Simulation summary

* HfZrIn (I4mm, #107): DFT-r2SCAN (remark: metallic, and in good metals electrons carry most of the heat) electronic thermal conductivity by Wiedemann Franz at 300 K 16 W/(m K), bulk over shear modulus 3.47, longitudinal sound speed 3.99 km/s, transverse sound speed 1.82 km/s, mean sound speed 2.05 km/s, Debye temperature 217 K, minimum lattice thermal conductivity 0.54 W/(m K)
* MgPdAgZn (F-43m, #216): DFT-r2SCAN (remark: metallic, and in good metals electrons carry most of the heat) electronic thermal conductivity by Wiedemann Franz at 300 K 130 W/(m K), bulk over shear modulus 3.57, longitudinal sound speed 4.28 km/s, transverse sound speed 1.93 km/s, mean sound speed 2.18 km/s, Debye temperature 260 K, minimum lattice thermal conductivity 0.73 W/(m K)
* SrNiGe (Pnma, #62): DFT-r2SCAN (remark: metallic, and in good metals electrons carry most of the heat) electronic thermal conductivity by Wiedemann Franz at 300 K 12 W/(m K), bulk over shear modulus 1.83, longitudinal sound speed 4.08 km/s, transverse sound speed 2.30 km/s, mean sound speed 2.56 km/s, Debye temperature 269 K, minimum lattice thermal conductivity 0.61 W/(m K)
* D023 MnPd$_{3}$ (I4/mmm, #139): DFT-r2SCAN (remark: metallic, and in good metals electrons carry most of the heat) electronic thermal conductivity by Wiedemann Franz at 300 K (PBEsol) 43 W/(m K), bulk over shear modulus 2.94, longitudinal sound speed 4.75 km/s, transverse sound speed 2.30 km/s, mean sound speed 2.58 km/s, Debye temperature 313 K, minimum lattice thermal conductivity 0.86 W/(m K)
* V$_{4}$InGaC$_{2}$ (P-6m2, #187): DFT-r2SCAN (remark: metallic, and in good metals electrons carry most of the heat) electronic thermal conductivity by Wiedemann Franz at 300 K 26 W/(m K), bulk over shear modulus 1.45, longitudinal sound speed 7.05 km/s, transverse sound speed 4.22 km/s, mean sound speed 4.67 km/s, Debye temperature 599 K, minimum lattice thermal conductivity 1.6 W/(m K)
* Zr$_{3}$Ta$_{2}$C$_{5}$ (R-3m, #166): DFT-r2SCAN (remark: metallic, and in good metals electrons carry most of the heat) electronic thermal conductivity by Wiedemann Franz at 300 K 32 W/(m K), bulk over shear modulus 1.34, longitudinal sound speed 7.58 km/s, transverse sound speed 4.64 km/s, mean sound speed 5.12 km/s, Debye temperature 663 K, minimum lattice thermal conductivity 1.8 W/(m K)
* Sc$_{2}$Rh$_{4}$InGa (P4/mmm, #123): DFT-r2SCAN (remark: metallic, and in good metals electrons carry most of the heat) electronic thermal conductivity by Wiedemann Franz at 300 K 80 W/(m K), bulk over shear modulus 2.04, longitudinal sound speed 5.59 km/s, transverse sound speed 3.04 km/s, mean sound speed 3.40 km/s, Debye temperature 405 K, minimum lattice thermal conductivity 1.0 W/(m K)
* Y$_{3}$Mg$_{2}$Ag (P4/mmm, #123): DFT-r2SCAN (remark: metallic, and in good metals electrons carry most of the heat) electronic thermal conductivity by Wiedemann Franz at 300 K 15 W/(m K), bulk over shear modulus 1.94, longitudinal sound speed 4.37 km/s, transverse sound speed 2.42 km/s, mean sound speed 2.69 km/s, Debye temperature 269 K, minimum lattice thermal conductivity 0.58 W/(m K)
* Ta$_{3}$Al$_{2}$C (P4$_{1}$32, #213): DFT-r2SCAN (remark: metallic, and in good metals electrons carry most of the heat) electronic thermal conductivity by Wiedemann Franz at 300 K 10 W/(m K), bulk over shear modulus 1.64, longitudinal sound speed 5.88 km/s, transverse sound speed 3.41 km/s, mean sound speed 3.79 km/s, Debye temperature 461 K, minimum lattice thermal conductivity 1.2 W/(m K)
* Ti$_{2}$NiPtCu$_{2}$Al$_{2}$ (P-4m2, #115): DFT-r2SCAN (remark: metallic, and in good metals electrons carry most of the heat) electronic thermal conductivity by Wiedemann Franz at 300 K 12 W/(m K), bulk over shear modulus 2.90, longitudinal sound speed 5.57 km/s, transverse sound speed 2.70 km/s, mean sound speed 3.04 km/s, Debye temperature 379 K, minimum lattice thermal conductivity 1.1 W/(m K)
* BaMg2AgZn (I4mm): DFT-r2SCAN (remark: metallic, and in good metals electrons carry most of the heat) electronic thermal conductivity by Wiedemann Franz at 300 K 32 W/(m K), bulk over shear modulus 2.76, longitudinal sound speed 3.46 km/s, transverse sound speed 1.71 km/s, mean sound speed 1.92 km/s, Debye temperature 192 K, minimum lattice thermal conductivity 0.43 W/(m K)
* hcp Mg (P63/mmc): DFT-r2SCAN (remark: metallic, and in good metals electrons carry most of the heat) electronic thermal conductivity by Wiedemann Franz at 300 K 180 W/(m K), bulk over shear modulus 1.79, longitudinal sound speed 6.24 km/s, transverse sound speed 3.53 km/s, mean sound speed 3.93 km/s, Debye temperature 414 K, minimum lattice thermal conductivity 0.93 W/(m K); vs measured: longitudinal speed of sound 5.78 km/s (hcp), transverse speed of sound 3.05 km/s (polycrystal, 295 K), mean speed of sound 3.409 km/s (Debye average of CRC Handbook measured speeds), Debye temperature 406 K (calorimetric, low-temperature limit, low-temperature calorimetry)
* Sc$_{4}$CSeS$_{2}$ (P2/m, #10): DFT-r2SCAN (remark: metallic, and in good metals electrons carry most of the heat) electronic thermal conductivity by Wiedemann Franz at 300 K 21 W/(m K), bulk over shear modulus 1.42, longitudinal sound speed 7.22 km/s, transverse sound speed 4.35 km/s, mean sound speed 4.81 km/s, Debye temperature 555 K, minimum lattice thermal conductivity 1.3 W/(m K)
* HfTiNbAu (P4mm, #99): DFT-r2SCAN (remark: metallic, and in good metals electrons carry most of the heat) electronic thermal conductivity by Wiedemann Franz at 300 K 25 W/(m K), bulk over shear modulus 3.49, longitudinal sound speed 4.15 km/s, transverse sound speed 1.89 km/s, mean sound speed 2.13 km/s, Debye temperature 241 K, minimum lattice thermal conductivity 0.64 W/(m K)
* CaLa$_{2}$InN (P4/mmm, #123): r2SCAN+rVV10 (remark: metallic, and in good metals electrons carry most of the heat) electronic thermal conductivity by Wiedemann Franz at 300 K (PBEsol) 9.4 W/(m K), bulk over shear modulus 1.45, longitudinal sound speed 4.74 km/s, transverse sound speed 2.84 km/s, mean sound speed 3.14 km/s, Debye temperature 316 K, minimum lattice thermal conductivity 0.66 W/(m K)
* SrGaN (P4/nmm, #129): DFT-r2SCAN (remark: metallic, and in good metals electrons carry most of the heat) electronic thermal conductivity by Wiedemann Franz at 300 K (PBEsol) 26 W/(m K), bulk over shear modulus 3.47, longitudinal sound speed 4.19 km/s, transverse sound speed 1.91 km/s, mean sound speed 2.15 km/s, Debye temperature 242 K, minimum lattice thermal conductivity 0.63 W/(m K)
* ZrTiC (Pmmn, #59): DFT-r2SCAN (remark: metallic, and in good metals electrons carry most of the heat) electronic thermal conductivity by Wiedemann Franz at 300 K (PBEsol) 17 W/(m K), bulk over shear modulus 1.58, longitudinal sound speed 6.77 km/s, transverse sound speed 3.97 km/s, mean sound speed 4.40 km/s, Debye temperature 527 K, minimum lattice thermal conductivity 1.3 W/(m K)
* DyCd$_{2}$ (P6/mmm, #191): DFT-r2SCAN (remark: metallic, and in good metals electrons carry most of the heat) electronic thermal conductivity by Wiedemann Franz at 300 K 25 W/(m K), bulk over shear modulus 1.79, longitudinal sound speed 3.49 km/s, transverse sound speed 1.97 km/s, mean sound speed 2.20 km/s, Debye temperature 227 K, minimum lattice thermal conductivity 0.50 W/(m K)
* Zr6Bi2P (P-62m): DFT-r2SCAN (remark: metallic, and in good metals electrons carry most of the heat) electronic thermal conductivity by Wiedemann Franz at 300 K 5.3 W/(m K), bulk over shear modulus 2.12, longitudinal sound speed 4.70 km/s, transverse sound speed 2.53 km/s, mean sound speed 2.83 km/s, Debye temperature 300 K, minimum lattice thermal conductivity 0.69 W/(m K)
* W2IrPt (Pmmm): DFT-r2SCAN (remark: metallic, and in good metals electrons carry most of the heat) electronic thermal conductivity by Wiedemann Franz at 300 K 37 W/(m K), bulk over shear modulus 1.81, longitudinal sound speed 5.31 km/s, transverse sound speed 2.99 km/s, mean sound speed 3.33 km/s, Debye temperature 401 K, minimum lattice thermal conductivity 1.0 W/(m K)
* TiNi2Al3 (P4/mmm): DFT-r2SCAN (remark: metallic, and in good metals electrons carry most of the heat) electronic thermal conductivity by Wiedemann Franz at 300 K 50 W/(m K), bulk over shear modulus 1.75, longitudinal sound speed 7.15 km/s, transverse sound speed 4.07 km/s, mean sound speed 4.53 km/s, Debye temperature 571 K, minimum lattice thermal conductivity 1.5 W/(m K)
* CaNiRuB$_{2}$ (I-4m2, #119): DFT-r2SCAN (remark: metallic, and in good metals electrons carry most of the heat) electronic thermal conductivity by Wiedemann Franz at 300 K 16 W/(m K), bulk over shear modulus 1.38, longitudinal sound speed 6.01 km/s, transverse sound speed 3.65 km/s, mean sound speed 4.03 km/s, Debye temperature 502 K, minimum lattice thermal conductivity 1.3 W/(m K)
* mitrofanovite Pt3Te4 (R-3m): r2SCAN+rVV10 (remark: metallic, and in good metals electrons carry most of the heat) electronic thermal conductivity by Wiedemann Franz at 300 K (r2SCAN) 39 W/(m K), bulk over shear modulus 1.88, longitudinal sound speed 3.20 km/s, transverse sound speed 1.78 km/s, mean sound speed 1.99 km/s, Debye temperature 206 K, minimum lattice thermal conductivity 0.46 W/(m K)
* ScMgSn$_{2}$ (P4/mmm, #123): DFT-r2SCAN (remark: metallic, and in good metals electrons carry most of the heat) electronic thermal conductivity by Wiedemann Franz at 300 K (PBEsol) 37 W/(m K), bulk over shear modulus 4.23, longitudinal sound speed 3.88 km/s, transverse sound speed 1.65 km/s, mean sound speed 1.86 km/s, Debye temperature 196 K, minimum lattice thermal conductivity 0.50 W/(m K)
* antifluorite dirhodium phosphide: DFT-r2SCAN (remark: metallic, and in good metals electrons carry most of the heat) electronic thermal conductivity by Wiedemann Franz at 300 K 190 W/(m K), bulk over shear modulus 2.66, longitudinal sound speed 6.28 km/s, transverse sound speed 3.14 km/s, mean sound speed 3.52 km/s, Debye temperature 436 K, minimum lattice thermal conductivity 1.2 W/(m K)
* ScZrRu$_{2}$ (Fm-3m, #225): DFT-r2SCAN (remark: metallic, and in good metals electrons carry most of the heat) electronic thermal conductivity by Wiedemann Franz at 300 K 170 W/(m K), bulk over shear modulus 2.14, longitudinal sound speed 5.86 km/s, transverse sound speed 3.14 km/s, mean sound speed 3.51 km/s, Debye temperature 408 K, minimum lattice thermal conductivity 1.0 W/(m K)
* Hf$_{2}$TiN$_{3}$ (I4/mmm, #139): DFT-r2SCAN (remark: metallic, and in good metals electrons carry most of the heat) electronic thermal conductivity by Wiedemann Franz at 300 K (PBEsol) 35 W/(m K), bulk over shear modulus 1.65, longitudinal sound speed 6.68 km/s, transverse sound speed 3.87 km/s, mean sound speed 4.29 km/s, Debye temperature 574 K, minimum lattice thermal conductivity 1.6 W/(m K)
* Ti$_{3}$Se$_{4}$ (P6$_{3}$/m, #176): DFT-r2SCAN (remark: metallic, and in good metals electrons carry most of the heat) electronic thermal conductivity by Wiedemann Franz at 300 K (PBEsol) 12 W/(m K), bulk over shear modulus 1.37, longitudinal sound speed 4.72 km/s, transverse sound speed 2.87 km/s, mean sound speed 3.17 km/s, Debye temperature 338 K, minimum lattice thermal conductivity 0.75 W/(m K)
* CoNi$_{2}$ (Immm, #71): DFT-r2SCAN (remark: metallic, and in good metals electrons carry most of the heat) electronic thermal conductivity by Wiedemann Franz at 300 K (PBEsol) 410 W/(m K), bulk over shear modulus 2.19, longitudinal sound speed 6.24 km/s, transverse sound speed 3.32 km/s, mean sound speed 3.71 km/s, Debye temperature 504 K, minimum lattice thermal conductivity 1.5 W/(m K)
* TmNi4In (#216): DFT-r2SCAN (remark: metallic, and in good metals electrons carry most of the heat) electronic thermal conductivity by Wiedemann Franz at 300 K 31 W/(m K), bulk over shear modulus 2.44, longitudinal sound speed 4.81 km/s, transverse sound speed 2.47 km/s, mean sound speed 2.77 km/s, Debye temperature 343 K, minimum lattice thermal conductivity 0.94 W/(m K)
* ScAgZnAl (F-43m): DFT-r2SCAN (remark: metallic, and in good metals electrons carry most of the heat) electronic thermal conductivity by Wiedemann Franz at 300 K 60 W/(m K), bulk over shear modulus 2.51, longitudinal sound speed 5.04 km/s, transverse sound speed 2.57 km/s, mean sound speed 2.88 km/s, Debye temperature 334 K, minimum lattice thermal conductivity 0.86 W/(m K)
* YPtSn (P-62m, #189): DFT-r2SCAN (remark: metallic, and in good metals electrons carry most of the heat) electronic thermal conductivity by Wiedemann Franz at 300 K 25 W/(m K), bulk over shear modulus 1.99, longitudinal sound speed 4.39 km/s, transverse sound speed 2.40 km/s, mean sound speed 2.68 km/s, Debye temperature 286 K, minimum lattice thermal conductivity 0.66 W/(m K)